Simulation summary

Ag1 Hf1 Pd2(110) slab (P4/mmm, no. 123), thickness t = 7.2 Å
functional: N12
calculated band gap: 0.0 eV

C2 Co1 La1(010) slab (Cc, no. 9), thickness t = 5.4 Å
functional: GGA-PBEsol
surface energy: 1.4 J/m²

In4 Nb1 Rh5(110) slab (P4/mmm, no. 123), thickness t = 8.6 Å
functional: HISS
remark: doubtful: it includes the strain energy of another functional's geometry
surface energy: 1.6 J/m²

Bi2 Pd1(110) slab (Fm$\bar{3}$m, no. 225), thickness t = 11.9 Å
functional: r²SCAN
density of states within about 0.2 eV of the Fermi level: 0.370 states/eV per atom

Hf6MnZn5 (Immm), (001) surface, 13.7 Å film
functional: HISS
calculated band gap: 0.0 eV

In3 Ru1 Y1 (Pm$\bar{3}$m, no. 221), neutral Y-site vacancy (V$_{\mathrm{Y}}$), 30-atom cell, chemical potentials of the pure elements
functional: r2SCAN+SOC
remark: doubtful: it includes the strain energy of another functional's geometry
formation energy: 2.0 eV

rhombohedral BaBiO$_3$, Hf on the Ba site (Hf$_{\mathrm{Ba}}$), sublattice concentration 1/8
functional: rev-vdW-DF2
calculated widest gap near the Fermi level: 0.705 eV
calculated gap between filled and empty levels: 0.000 eV

Cr2Ir9Ni (P4/mmm), neutral Cr-on-Ir antisite (site 3 of 4), 48-atom cell, from the pure elements
functional: GGA-PBEsol
remark: doubtful
formation energy: 0.1 eV

La1 Pd1 Sn1 (P31m, no. 157), neutral Pd on the Sn site (Pd$_{\mathrm{Sn}}$), 27-atom cell, chemical potentials of the pure elements
functional: GGA-PBEsol
formation energy: 0.9 eV

Ag1 Ga1 Zn1 (P3m1, no. 156)
functional: HSE06
density of states within about 0.2 eV of the Fermi level: 0.240 states/eV per atom
mean Fermi velocity: 12.96 10⁵ m/s

C8 P1 Si55 (Cm, no. 8)
functional: MS1
density of states within about 0.4 eV of the Fermi level: 0.090 states/eV per atom

Hf2 N4 Ti1 Zr1(010) slab (C2/m, no. 12), thickness t = 6.3 Å
functional: LDA
remark: doubtful: it includes the strain energy of another functional's geometry
surface energy: 3.4 J/m²

Fe3 Hf4 Mn1 (P4/mmm, no. 123)
functional: LDA
remark: doubtful: it includes the strain energy of another functional's geometry
formation energy: -0.4 eV per atom

Ti2Pt12ZnGa (I4/mmm)
functional: r²SCAN
density of states within about 0.4 eV of the Fermi level: 0.527 states/eV per atom
energy of mixing from TiPt6Ga and TiPt6Zn in the P4/mmm structure: -1.933 meV/atom

Co1 Ge1 Mg1 (P4/nmm, no. 129), Rh on the Co site (Rh$_{\mathrm{Co}}$), sublattice concentration 1/8
functional: MACE-MPA-0 (machine-learned potential)
substitution energy: -0.8 eV

TiHf2TaSe8 (C2/m), P substituting for Se (next to 1 Hf and 2 Ta), 1 in 24
functional: r2SCAN+D3(BJ)
lattice constant a: 13.84 Å
lattice constant b: 3.635 Å
lattice constant c: 12.60 Å
mean distance from the doped site to its 3 nearest neighbours: 2.476 Å
change in volume per atom: -0.237 %

Ag1 Ba2 Sb4 Zn3 (C222, no. 21)
functional: optB88-vdW
density of states within about 0.4 eV of the Fermi level: 0.249 states/eV per atom

Au3 Cu1 (I4/mmm, no. 139)
functional: EAM (force field)
volume: 16 Å³ per atom
measured: Au3 Cu1 (Pm-3m): volume = 15.76 Å³/atom (diffraction)

Al3 Co1 Ni1 Ru1 (P3m1, no. 156), Si on the Al site (Si$_{\mathrm{Al}}$) (next to 6 Al, 3 Co, 2 Ni and 3 Ru), sublattice concentration 1/18
functional: GGA-PBEsol
substitution energy: 0.0 eV

tetradymite (Bi2Te2S) (R-3m), Si substituting for Bi, 1 in 14
functional: r2SCAN+D3(BJ)
net spin moment of the cell: 1 μB
largest spin moment on one atom: 0.274 μB

Al3 Fe1 Rh2(110) slab (P4/mmm, no. 123), thickness t = 8.3 Å
functional: HISS
density of states within about 0.2 eV of the Fermi level: 0.220 states/eV per atom
spin polarisation near the Fermi level: -20.77 %
largest spin moment on one atom: 2.735 μB

Au4 Cu1 Ga2 Sr1(10$\bar{1}$0) slab (R$\bar{3}$m, no. 166), thickness t = 5.1 Å
functional: r²SCAN
remark: doubtful
density of states within about 0.2 eV of the Fermi level: 0.410 states/eV per atom

As1 In3 P2 (Pm, no. 6), Sb on the P site (Sb$_{\mathrm{P}}$) (site 3 of 4), 12.5% Sb-doped
functional: r2SCAN+D3(BJ)-ATM+SOC
calculated widest gap near the Fermi level: 0.254 eV
calculated gap between filled and empty levels: 0.254 eV

C8 Mo1 Nb2 Ta5 (C2/m, no. 12), neutral Nb on the Ta site (Nb$_{\mathrm{Ta}}$) (site 2 of 4), supercell of 32 atoms
functional: GGA-PBEsol
density of states within about 0.4 eV of the Fermi level: 0.330 states/eV per atom